Calculated properties

compound  space group  case  functional  result  expt.
LiGaTi2O6  P-31m  -  r2SCAN  ρ 4.62 g cm⁻³; ΔE vs. competing phases 184 meV/atom; atomisation energy per atom 5.79 eV atom⁻¹  -
TiW  Fd-3m  (210) surface  PBEsol  vacuum work function 4.06 eV  -
VH2(1 0 1) surface  I4/mmm  -  r2SCAN  vacuum work function 4.29 eV  -
ordered Mg0.5Zn0.5S  P-4m2  temperature: 300  Boltzmann equation in the hybrid HSE06  mean phonon thermal conductivity at 300 K from Boltzmann transport with the HSE06 hybrid functional 17.45 W/(m·K); lowest principal lattice thermal conductivity κ_lat at T = 300 K with the HSE06 hybrid functional 15.0 W/(m·K); ratio of κL along the most conductive direction to that along the least conductive at 300 K (Boltzmann transport, HSE06) 1.25; average fractional linewidth Γ/ω at T = 300 K from the HSE06 phonon BTE 0.94 %; relative coherence contribution to the lattice thermal conductivity at 300 K (BTE, HSE06) 0.51 %  -
Be4Si2CN4  I-4m2  -  DD-r2SCANH  lowest direct band-to-band transition energy minus band gap in DD-r2SCANH 0.15 eV  -
Tl2Hg4GaCl9  P-1  -  HSEsol, of the electrons alone, at long wavelengths  optical refractive index 1.849; double refraction 0.263  -
NOF3  R3m  -  the Bethe-Salpeter equation for an X-ray absorption spectrum (on r2SCAN's bands)  σ_abs at the first F K-edge XAS peak (BSE) 4.46 Mb  -
InNbS2  P-6m2  -  r2SCAN  room-temperature resistivity 70.9 μΩ-cm  -
Na2AlGeO3N  Pmn21  -  G0W0 from r2SCAN  G0W0 onset of fast impact ionisation for electrons 11.7 eV; calculated G₀W₀ bandgap Eg entering the impact ionisation rates 3.78 eV; G0W0 onset energy for rapid impact ionization by hot holes 14.0 eV; one-shot GW lifetime of electrons 15 eV above the bottom of the conduction band 2.44 fs  -
Mg2ZrN2  P-3m1  -  linear response in r2SCAN  total EPC strength 0.34  -
CaIn2SnN4  I-42m  -  r2SCAN  total magnetic moment per atom 0.00 Bohr magnetons per atom  -
RbTaO3  Fd-3m  -  r2SCAN  atomic volume 15.3 Å³/atom  RbTaO3 (C2/m): volume 16.53 Å³/atom (diffraction)